Calculated properties

PBEsol gives Se substituting for Br in LiCrPBr (space group P3m1) (1 in 9) a calculated largest spacing between adjacent energy levels near the Fermi level of 0.307 eV and a calculated gap between the highest occupied and lowest unoccupied levels of 0.000 eV.

PBEsol gives the (010) surface of VWSi4 (space group Cmmm) (3.9 Å film) a workfunction of 4.41 eV.

PBEsol predicts that a sheet of Ge2SSe has an ionization potential (IP) of 4.37 eV.

r²SCAN gives the (11-20) surface of HfTaC2 (space group R-3m) (9.6 Å film) a workfunction of 3.62 eV.

PBE+D3(BJ) predicts that ordered In0.5Ga0.5Se (space group Pm) has a cell volume per atom of 26.8 Å^3/atom.

Buckingham (force field) predicts that the (001) face of titanium(IV) oxide(B) (space group C2/m) (12.5 Å film) has a specific surface energy of 1.04 J/m2. Measurements on TiO2 (rutile, P42/mnm) find a mean surface energy of 2.2 J/m² (anhydrous surface).

PBE0@PBE gives a (11-20) slab of AlN (aluminium nitride) (about 8 Å thick, with In for the outermost Al) a calculated band gap Eg of 2.43 eV.

PET-OMat-S (machine-learned potential) predicts that SnGa3 (space group Cm) has a ΔHf of 0.04 eV per atom.

r²SCAN gives a neutral Ta monovacancy (VTa) (site 2 of 2) in ordered Ta0.8Nb0.2N (space group P-6m2) (40-atom cell) an average outward displacement of the defect's nearest neighbors of 0.070 Å and a maximum atomic displacement in the host lattice of 0.155 Å.

SevenNet-l3i5+D3(BJ) (machine-learned potential) gives a neutral Cd monovacancy (VCd) (site 4 of 4) in Cd2PbSeTe2 (space group Cm) (36-atom cell, from the pure elements) an E_form of 1.06 eV.

SCAN gives ordered InP0.25Sb0.75 (space group Pmm2) (remark: doubtful: it includes the strain energy of another functional's geometry) a ΔHf of -0.19 eV per atom.

PBE predicts that a neutral Cs monovacancy (VCs) in CsCaCl3 (caesium calcium chloride) (space group Cmmm) (under -1.5% of biaxial strain in the (110) plane (on the ordered crystal's own axes), 30-atom cell) has an average outward displacement of the defect's nearest neighbors of 0.111 Å and a maximum atomic displacement in the host lattice of 0.184 Å.

PBE predicts that the (0001) face of alpha-titanium (9.2 Å film) has a near-Fermi-level density of states (DOS, window half-width ≈ 0.2 eV) of 1.669 states/eV per atom.

LDA gives the (11-20) surface of Al2CS (space group R3m) (6.8 Å film) an ionization potential (IP) of 4.10 eV.

PBE+D3(BJ) predicts that a neutral Se monovacancy (VSe) in Hf2SSeTe2 (space group Cm) (36-atom cell) has an average outward displacement of the defect's nearest neighbors of 0.338 Å and a maximum atomic displacement in the host lattice of 0.349 Å.

EAM (force field) gives MoSi2-type Au2Al (space group I4/mmm) a cell volume per atom of 17.4 Å^3/atom.

PBE predicts that the (100) face of TaP2 (tantalum diphosphide) (space group C2/m) (3.9 Å film) (remark: doubtful: it includes the strain energy of another functional's geometry) has a specific surface energy of 2.23 J/m2.

r²SCAN gives InGa3P3Sb (space group P1) a cell volume per atom of 23.5 Å^3/atom.

PBEsol predicts that the (100) face of GeSi5 (space group Imm2) (7.7 Å film, hydrogen-capped) has an ionization potential (IP) of 4.67 eV.

PBE predicts that Sb on the Se site (SbSe) (site 2 of 2) in Zn2Cd2Se3Te (space group Pmm2) (1 in 12) has a unit-cell edge length a of 4.261 Å, a lattice parameter b of 8.591 Å, a cell parameter along the c axis of 6.189 Å, an average bond length at the dopant site (4 nearest neighbors) of 2.673 Å and a relative variation of the volume per atom of 1.263 %.

RPBE+D3 gives Ba4Cl5F3 (space group Pm) (remark: doubtful: it includes the strain energy of another functional's geometry) an alloy formation enthalpy from the Pnma parent compounds BaF2 and BaCl2 of 24.36 meV per atom.

PBE predicts that a neutral Zn monovacancy (VZn) (site 3 of 3) in Zn3Cd2MgO6 (space group P3m1) (36-atom cell, from the pure elements) has an E_form of 5.16 eV.

PBEsol predicts that Al9Nb2Ta (space group Immm) has a calculated band gap Eg of 0.00 eV.

r²SCAN gives AlTi2N MAX phase a ΔHf of -1.30 eV per atom.

LDA+U gives CuSnO2 (space group P4mm) a calculated band gap Eg of 0.00 eV.

r²SCAN gives Sn3Sc (space group P6_3/mmc) a near-Fermi-level density of states (DOS, window half-width ≈ 0.2 eV) of 0.590 states/eV per atom.

MACE-MPA-0 (machine-learned potential) gives the (010) face of LuYLa2O6 (space group Cm) (7.6 Å film) a specific surface energy of 0.96 J/m2.

PBEsol gives YLiS2 (space group R-3m) a cell volume per atom of 19.6 Å^3/atom.

MACE-MPA-0 (machine-learned potential) predicts that the (11-20) surface of Tl2CO (space group P3m1) (3.8 Å film) has a specific surface energy of 0.46 J/m2.

SCAN predicts that Al on the Si site (AlSi) (site 1 of 4) in ordered Hf0.25Ti0.75Si (space group Pm) (25% Al) has a near-Fermi-level density of states (DOS, window half-width ≈ 0.4 eV) of 0.475 states/eV per atom.

HSE06@PBE predicts that the (11-20) face of ordered In0.5Ga0.5N (space group P3m1) (5.0 Å film) has a calculated min. direct gap of 1.616 eV. Experimentally, In0.5Ga0.5N (alloy, wurtzite, P63mc) has a band gap of 1.75 eV (film, 295 K, optical absorption).

PBE predicts that NbPSe (space group Immm) has a near-Fermi-level density of states (DOS, window half-width ≈ 0.2 eV) of 0.468 states/eV per atom.